Calculated properties

1. Al3MgRh4 (Cmmm): DFT (PBEsol) V/N 13.4 Å^3/atom
2. Co9InSn2 (P-3m1): DFT (PBEsol) V/N 12.6 Å^3/atom
3. Nb2CoAl3 (Cmmm): DFT-LDA V/N 14.5 Å^3/atom
4. Mo4IrRhCu2 (P4/mmm): HSEsol V/N 13.7 Å^3/atom
5. γ-O7Si2Y2: DFT (PBEsol) V/N 12.8 Å^3/atom; vs observed: O7Si2Y2 (C2/m): volume = 12.91 Å³/atom (100 K, diffraction)
6. MgPb2S5Sn2 (R3m), at a pressure of 2 GPa: DFT (PBEsol) V/N 22.6 Å^3/atom
7. BiSbSc2 (P3m1), P3m1-type order, 12% pairs of dissimilar atoms: MACE-MPA-0 (machine-learned potential) V/N 26.7 Å^3/atom
8. Al3BP4 (R3m): revTPSS V/N 18.4 Å^3/atom
9. Ba2MnO6S (P4/mmm): DFT (PBEsol) (remark: not the ground state) V/N 12.0 Å^3/atom
10. Pb4HgSe2Te3 (I4mm): DFT (PBEsol) V/N 30.2 Å^3/atom
11. As2BiLa4Te (P2/m): DFT (PBEsol) V/N 31.1 Å^3/atom
12. AgF7In2 (R-3m): DFT (PBEsol) V/N 13.3 Å^3/atom
13. Au5GePb (P4/mmm): HSEsol V/N 19.2 Å^3/atom
14. InGa3P3Sb (P3m1): DFT (PBEsol) V/N 23.4 Å^3/atom
15. CuCNS (P63mc): WC V/N 16.6 Å^3/atom; vs observed: CuCNS (Pbca): volume = 16.53 Å³/atom (diffraction)
16. Cu2Sn (P6_3/mmc): DFT (PBEsol) V/N 15.4 Å^3/atom
17. O4Pb2Ta (I4/mmm): DFT (PBEsol) V/N 15.0 Å^3/atom
18. Ge5S2SeTe2 (I4mm): DFT (PBEsol) V/N 23.0 Å^3/atom
19. MnPd5 (Cmmm): r2SCAN meta-GGA V/N 14.9 Å^3/atom
20. Bi3CsHg4 (P4/mmm): DFT (PBEsol) V/N 32.5 Å^3/atom
21. CoGe2 (C2/m), (001) in-plane biaxial strain of +3%: SevenNet-0 (machine-learned potential) V/N 15.0 Å^3/atom
22. Br4Cl2LuY (C2), (001) in-plane biaxial strain of -0.75%: rev-vdW-DF2 V/N 32.1 Å^3/atom
23. BaCu2S4Ti (I222): DFT (PBEsol) V/N 21.7 Å^3/atom
24. Cl5Cs2Tl (I4mm), +1.5% [110] uniaxial strain: HSE06 hybrid DFT V/N 38.8 Å^3/atom; vs observed: unstrained Cl5Cs2Tl (Pnma): volume = 32.49 Å³/atom (diffraction)